According to PBEsol, CrMo$_3$TaZr (space group R3m, no. 160) has a formation energy of -0.03 eV/atom. According to LDA, chalcopyrite P$_2$SnZn (-0.8% uniaxial strain along [001]) (remark: without LO-TO splitting) has an ω$_{max}$(Γ) of 362 cm⁻¹. Experiment gives CuMg2 (Fddd) a volume of 18.22 Å³/atom (diffraction). At the MS1 level, CuMg$_2$ (space group P6$_3$/mmc, no. 194) shows a mean atomic volume of 17.4 Å³/atom. According to MN15, CuAu-ordered AlGaN$_2$ has a calculated energy gap of 5.99 eV. At the r2SCAN level, Ge3Si5 (space group P-4m2) (+1.2% biaxial strain in the (110) plane) shows a mean atomic volume of 21.3 Å³/atom. At the HSE06 level, HgTe$_3$Zn$_2$ (space group Imm2, no. 44) shows a mean atomic volume of 30.9 Å³/atom. According to SevenNet-0 (machine-learned potential), Au$_5$F$_8$In (space group I$\bar{4}$, no. 82) (on the lattice of Ag5InF8) (remark: without LO-TO splitting) has an ω$_{max}$(Γ) of 424 cm⁻¹. At the vdW-DF2 level, Li$_2$MgSnTe$_4$ (space group P2/m, no. 10) shows an electronic density of states near the Fermi level (within about 0.2 eV) of 0.752 states/eV per atom. At the TM level, B19 IrW (-0.8% biaxial strain in the (001) plane) shows an electronic density of states near the Fermi level (within about 0.2 eV) of 0.619 states/eV per atom, an avg. Fermi velocity v$_F$ of 5.755 10⁵ m/s, a strain-induced change in total energy of 4.828 meV atom⁻¹ and an average of the two in-plane principal stresses (tension taken as positive) of -6.287 GPa. At the r2SCAN level, Cl$_2$La$_2$OS$_3$Sn$_2$ (space group Pm, no. 6) shows a static dielectric constant κ of 11.9. At the PET-OMAD-S (machine-learned potential) level, AlSi5Mo2Ru4 (space group I4/mmm) (remark: without LO-TO splitting) shows an ω$_{max}$(Γ) of 424 cm⁻¹. According to PET-OMat-S+D3(BJ) (machine-learned potential), Cl$_4$SSc$_4$Se$_3$ (space group Fmm2, no. 42) has a VRH shear modulus G of 19.55 GPa, an E$_{VRH}$ of 48.35 GPa, a highest zone-center phonon frequency of the computed cell of 325.8 cm⁻¹, an excess enthalpy over a mechanical mixture of Pmmn ScSCl and Pmmn ScSeCl of 3.229 meV atom⁻¹ and a Poisson's ratio ν$_H$ in the Hill approximation of 0.237. At the r2SCAN level, eta-AuSn$_4$ (space group Ccce, no. 68) (+0.8% uniaxial strain along [100]) shows an electronic density of states near the Fermi level (within about 0.2 eV) of 0.408 states/eV per atom, a strain-induced change in total energy of 0.485 meV atom⁻¹ and an applied uniaxial stress (σ > 0 for tension) of 0.505 GPa. According to PBEsol, Lu4N2O3 (space group C2/m) has a calculated minimum direct energy gap of 1.965 eV. At the HISS level, Pb$_2$SSe$_2$Sn (space group P$\bar{3}$m1, no. 164) shows a calculated minimum direct energy gap of 0.496 eV. According to HSE06, Pb$_5$Pt$_6$Sn (space group R32, no. 155) has a mean atomic volume of 21.7 Å³/atom.